Calculated properties

1. TmAu₃ (Pmmn): rVV10 lattice constant a 5.053 Å, b lattice parameter 6.188 Å, c lattice constant 5.175 Å [lab value: a = 5.068, b = 6.03, c = 4.93 Å (diffraction, on the paper's own axes)]
2. GdIn3 (Pm-3m): optB88-vdW lattice constant a 4.662 Å [lab value: a = 4.606 Å (powder, 297 K, X-ray diffraction)]